Computed values

Calculations on TiGeMoS₄ [Pbcm, orthorhombic] with r2SCAN+rVV10 yield a cell volume per atom of 18.1 A^3/atom.
With r2SCAN+rVV10, we obtain for Ru₃S₅F₂ [P2₁/c, monoclinic] a cell volume per atom of 14.8 A^3/atom.
Calculations on Bi₃O₂SeSCl [I4mm, tetragonal] with r2SCAN+rVV10 yield a cell volume per atom of 21.4 A^3/atom.
Calculations on ZnAlPO [Pca21] with r2SCAN+rVV10 yield a cell volume per atom of 15.3 A^3/atom.
With r2SCAN meta-GGA, we obtain for Mn₃IrSi [P2₁3, cubic] a cell volume per atom of 13.9 A^3/atom.
Calculations on CrSnS₂ [R3̄m, rhombohedral] with r2SCAN meta-GGA yield a cell volume per atom of 20.9 A^3/atom.
Calculations on NiHf₂O₆ [P2₁2₁2₁, orthorhombic] with r2SCAN+U yield a cell volume per atom of 11.1 A^3/atom.
Calculations on potassium orthovanadate [I4̄2m, tetragonal] with r2SCAN meta-GGA yield a cell volume per atom of 18.5 A^3/atom. In experiments on it, the volume is 17.82 Å³/atom (diffraction).
Calculations on Cu₂NiCl₆ [C2/m, monoclinic] with r2SCAN+U yield a cell volume per atom of 21.6 A^3/atom.
Calculations on SmAgUO₅ [P2₁/c, monoclinic] with r2SCAN meta-GGA yield a cell volume per atom of 15.0 A^3/atom.
Calculations on Sc₃Ti₅N₈ [R3̄m, rhombohedral] with r2SCAN meta-GGA yield a cell volume per atom of 10.1 A^3/atom.
Calculations on Fe₂AlSb [P4mm, tetragonal] with r2SCAN+rVV10 yield a cell volume per atom of 15.9 A^3/atom.
With r2SCAN meta-GGA, we obtain for TiAu₂ [I4/mmm, tetragonal] a cell volume per atom of 16.9 A^3/atom. When it is measured, the volume is 16.74 Å³/atom (diffraction).
Calculations on Ga₅Ge₂Bi [Pm, monoclinic] with r2SCAN meta-GGA yield a cell volume per atom of 23.4 A^3/atom.
With r2SCAN+D4, we obtain for Hg₃Sb₂Se₃ [R3m, rhombohedral] a cell volume per atom of 29.6 A^3/atom.
Calculations on GaAlBN₃ [P1, triclinic] with r2SCAN meta-GGA yield a cell volume per atom of 10.0 A^3/atom.
Calculations on CaMgAg₂Bi₂ [P2₁/m, monoclinic] with r2SCAN+rVV10 yield a cell volume per atom of 24.9 A^3/atom.
With r2SCAN meta-GGA, we obtain for GaSi₂ [Cmmm, orthorhombic] a cell volume per atom of 19.5 A^3/atom.
With r2SCAN+U, we obtain for BiFe₃O₆ [Pc, monoclinic] a cell volume per atom of 11.2 A^3/atom.
With r2SCAN meta-GGA, we obtain for SiB₂₄C [P4̄n2, tetragonal] a cell volume per atom of 7.5 A^3/atom.
Calculations on Nb₂SiO₇ [P2/c, monoclinic] with r2SCAN+rVV10 yield a cell volume per atom of 11.9 A^3/atom.
Calculations on Li₇CdMn₆S₇Br₇ [P3, trigonal] with r2SCANh yield a cell volume per atom of 23.6 A^3/atom.
With r2SCAN+rVV10, we obtain for Ag₅S₃ [C2, monoclinic] a cell volume per atom of 19.8 A^3/atom.
With r2SCAN+rVV10, we obtain for AgSbSe [P2₁/c, monoclinic] a cell volume per atom of 24.8 A^3/atom.